Simulation summary

r²SCAN run on monoclinic Ni₅Co₂La₄ (P2/m) finished: states at the Fermi level = 0.54 per eV per atom
r²SCAN run on orthorhombic PtPd₃Sb₂ (Cmc2₁) finished: nearest neighbours (Pd–Sb) = 2.61 Å, nearest neighbours (Pt–Sb) = 2.63 Å
r²SCAN run on hexagonal Zr (P6₃/mmc) finished: volume = 23.6 Å³ per atom [expt.: Zr (Im-3m): volume 23.72 Å³/atom (diffraction)]
r²SCAN run on rhombohedral Al₂InPdSc₄ (R3̄m) finished: volume = 19.9 Å³ per atom